DFT results

TASK gives Mg₂HgS₂Te (Cm) a theoretical band gap of 2.36 eV.
r²SCAN0 predicts that yavapaiite-type BaZrP₂O₈ has a theoretical band gap of 7.32 eV.
HSE06@PBE gives BAlN2 (Pca21) (+1.5% biaxial strain in the (001) plane) a theoretical band gap of 5.74 eV.
When unstrained CdO (Fm-3m) is measured, the optical gap is 2.1 eV (mostly optical values, may exceed electronic gap). HSE06 hybrid DFT gives CdO (Fm3̄m) ((001) plane strained biaxially by -2%) a theoretical band gap of 0.82 eV.
DFT (PBEsol) predicts that Nb₂Rh₂AlSb (I4̄2d) has a theoretical band gap of 0.16 eV.
HSE06 hybrid DFT predicts that LuTaSe4 (P2/c) (+1.8% shear strain between [001] and [010]) has a theoretical band gap of 1.17 eV.
DFT (PBEsol) gives Rb2Zn2PAs (P3m1) a theoretical band gap of 0.00 eV.
TASK predicts that Fe₂Si (P3̄m1) has a theoretical band gap of 0.00 eV.
BLYP predicts that TiNbMoCu (Pmmm) has a theoretical band gap of 0.00 eV.
PBEsol+DMFT gives TiFe₃Al₂ (P4/mmm) ((001) in-plane biaxial strain of -3.6%, no out-of-plane cell relaxation) a theoretical band gap of 0.00 eV.
HISS gives Ag₂CdGeS₃Se (Cm) a theoretical band gap of 1.96 eV.
r²SCAN0 gives Cs₂TlCl₅ (I4mm) ([110] axis strained uniaxially by -1.5%) a theoretical band gap of 4.48 eV.
HSE06 hybrid DFT gives CaTiGe₂O₇ (C2) ((001) plane strained biaxially by -0.5%) a theoretical band gap of 5.01 eV.
HSE06 hybrid DFT gives Pd3Te8 (R-3) a theoretical band gap of 0.00 eV.
HSE06 hybrid DFT predicts that orthorhombic CsPbBr₃ has a theoretical band gap of 3.73 eV.
MVS gives MgMnSi (P4/nmm) (+2.4% uniaxial deformation along [001], cell otherwise fixed) a theoretical band gap of 0.00 eV.
PBEsol+DMFT gives H₄PdO₂I₂ (Pmna) (2.5 GPa) a theoretical band gap of 0.39 eV.
r2SCAN meta-GGA gives MgGa3 (Pm-3m) a theoretical band gap of 0.00 eV.
DFT (PBEsol) predicts that Sr₂BaPBi (P4/mmm) has a theoretical band gap of 0.00 eV.
HSE06 hybrid DFT predicts that Ba4NiAgO8 (Cmmm) (+2% uniaxial strain along [100]) has a theoretical band gap of 0.00 eV.
Measurements on unstrained HfPd2In (Heusler, Fm-3m) find a band gap of 0 eV (a metal, no gap). r²SCAN+SOC predicts that HfPd₂In (P4/mmm) ([100] axis strained uniaxially by -1.5%) has a theoretical band gap of 0.00 eV.
HSE06@PBE gives PbZn₅Te₆ (P3m1) a theoretical band gap of 1.17 eV.
HSE06 hybrid DFT predicts that MnCdGe₂As₄ (I4̄) has a theoretical band gap of 0.55 eV.
DFT (PBEsol) gives Ta₈In (I4/mmm) a theoretical band gap of 0.00 eV.
HSE06 hybrid DFT gives Ti₃Rh₆In₂Sn (Immm) a theoretical band gap of 0.00 eV.
BLYP predicts that Ti5Cu4Al (P4/mmm) has a theoretical band gap of 0.00 eV.
MN15 gives Mg2SnSe4 (Fd-3m) a theoretical band gap of 2.02 eV.
r²SCAN+D3(BJ) predicts that Al₂Te₂S₃ (C2/m) (constrained to the Ga₂Te₂S₃ lattice) has a theoretical band gap of 1.00 eV.
SOGGA predicts that Ge2Sb2Se5 (Cm) has a theoretical band gap of 0.00 eV.
HSE06 hybrid DFT predicts that AlHfTaO₆ (P4₂nm) has a theoretical band gap of 4.40 eV.
In experiments on unstrained CuCNS (P63mc), the band gap is 3.6 eV. DD-r²SCANH gives beta-CuCNS (P6₃mc) ([112̄0] axis strained uniaxially by -1.5%) a theoretical band gap of 4.06 eV.
In the lab, unstrained CeNi (Cmcm) shows a band gap of 0 eV (a metal, no gap). DFT (PBEsol) predicts that CeNi (Cmcm) ([010] axis strained uniaxially by +0.5%) has a theoretical band gap of 0.00 eV.